At the PBEsol+U level, CsNdS2 (P63/mmc) (-1.5% biaxial strain in the (0001) plane) shows a total magnetic moment per atom of 0.75 μB per atom.

According to HISS, trigonal Hf1 Mn1 N2 (P3m1) (keeping the ZnHfN₂ lattice) has a total magnetic moment per atom of 1.25 μB per atom.

At the LDA level, rhombohedral F6 Fe1 Sc1 (R3̄) shows a total magnetic moment per atom of 0.62 μB per atom.

According to vdW-DF-cx, tetragonal Co1 Lu6 Ni4 Rh1 (I4/mmm) has a total magnetic moment per atom of 0.04 μB per atom.

According to vdW-DF2, Sc3VO4Br4 (Fmm2) (at 3 GPa) has a total magnetic moment per atom of 0.17 μB per atom.

At the PBEsol level, cubic Cr1 Ir3 (Pm3̄m) (+1.5% (110) biaxial strain, out-of-plane dimension fixed) shows a total magnetic moment per atom of 0.30 μB per atom.

According to PBEsol+U, anti-ThCr2Si2-type Gd₂BiO₂ (+1% axial strain along [001] at fixed cross-section) has a total magnetic moment per atom of 2.80 μB per atom.

At the PBEsol+SOC level, NiO (Cmcm) shows a total magnetic moment per atom of 0.00 μB per atom.

According to PBEsol, NbAg2Cu (P4/mmm) (on the lattice of NbRu2Cu) has a total magnetic moment per atom of 0.33 μB per atom.

At the PBEsol level, tetragonal Br5 Ni1 Rb2 (I4mm) shows a total magnetic moment per atom of 0.12 μB per atom.

According to WC, rhombohedral Er1 Na1 Se2 (R3̄m) has a total magnetic moment per atom of 0.74 μB per atom.

Experimentally, Fe1 Ga1 Mn1 Ni1 (F-43m) has a saturation moment per atom of 0.8625 μB (5 K, SQUID magnetometry). According to r2SCAN, cubic Fe1 Ga1 Mn1 Ni1 (F4̄3m) has a total magnetic moment per atom of 1.04 μB per atom.

At the r2SCAN level, orthorhombic Cr5 Pb1 (Cmmm) (keeping the V₅Pb lattice) (remark: doubtful) shows a total magnetic moment per atom of 0.54 μB per atom.

At the LDA level, tetragonal Fe1 Ni1 Pd1 (I4mm) shows a total magnetic moment per atom of 1.23 μB per atom.

At the HSEsol level, rhombohedral Ba3 Ni1 O4 (R3̄c) (uniaxial strain ∥ [112̄0]: +1.2%) shows a total magnetic moment per atom of 0.25 μB per atom.

In the lab, MnAlGe (P4/nmm) shows a net moment of 0.567 μB/atom (extrapolated to 0 K, by magnetisation measurements, on a single crystal). At the OFR2 level, Cu2Sb-type MnAlGe shows a total magnetic moment per atom of 0.71 μB per atom.

At the MS0 level, cubic Co2 W1 (Fd3̄m) (keeping the TaCo₂ lattice) shows a total magnetic moment per atom of 1.13 μB per atom.

According to r2SCAN, trigonal Fe1 Nb2 O9 Sr3 (P3̄m1) has a total magnetic moment per atom of 0.27 μB per atom.

According to LDA, tetragonal Co2 Ga1 Y3 (P4/mmm) (-0.75% isotropic strain within the (001) plane) (remark: doubtful) has a total magnetic moment per atom of 0.12 μB per atom.

At the PBEsol level, ZrRuSn (P-62m) (on the lattice of ZrRuAl) shows a total magnetic moment per atom of 0.03 μB per atom.

At the BEEF-vdW level, monoclinic Bi2 Eu1 Na3 S6 (C2/m) shows a total magnetic moment per atom of 0.50 μB per atom.

According to TASK, cubic Ba2 Fe1 In1 O6 (Fm3̄m) (remark: not the ground state) has a total magnetic moment per atom of 0.31 μB per atom.

At the PBEsol level, tetragonal Cu4 Ti3 (I4/mmm) (+2% isotropic strain within the (001) plane) shows a total magnetic moment per atom of 0.04 μB per atom.

According to vdW-DF2, monoclinic Cd1 Te4 V2 (C2/m) has a total magnetic moment per atom of 0.57 μB per atom.

At the LDA level, VWRhNi (Pmmm) (on the lattice of VWRhPt) shows a total magnetic moment per atom of 0.00 μB per atom.

As measured, unstrained Ce1 Cu1 Ge1 (P63/mmc) has a saturation moment per atom of 0.4 μB (powder, 4.2 K, magnetization to 35 T extrapolated to zero field). At the r2SCAN-L level, hexagonal Ce1 Cu1 Ge1 (P6₃/mmc) (-0.8% isotropic strain within the (0001) plane) shows a total magnetic moment per atom of 0.34 μB per atom.

In the lab, Ge1 Mn1 (B20, P213) at ambient pressure shows a saturation moment per atom of 0.95 μB (in a saturating field, 5 K, approximate; field-induced technical saturation above about 13 T, helimagnet, magnetization curves). At the WC level, cubic Ge1 Mn1 (P2₁3) (P = 15 GPa) shows a total magnetic moment per atom of 0.58 μB per atom.

At the r2SCAN level, rhombohedral Cr2 S3 (R3̄c) shows a total magnetic moment per atom of 1.20 μB per atom.

According to PBEsol, tetragonal Cu5 Pd1 Ti2 (I4/mmm) has a total magnetic moment per atom of 0.13 μB per atom.

At the vdW-DF-cx level, trigonal Ni2 Pt7 (P3̄1m) (P = 5 GPa) shows a total magnetic moment per atom of 0.36 μB per atom.

At the rVV10 level, trigonal S2 Se2 Sn1 V1 (P3̄m1) shows a total magnetic moment per atom of 0.17 μB per atom.

According to PBEsol, orthorhombic Co1 Cs1 S2 (Immm) (-3.6% axial strain along [001] at fixed cross-section) has a total magnetic moment per atom of 0.14 μB per atom.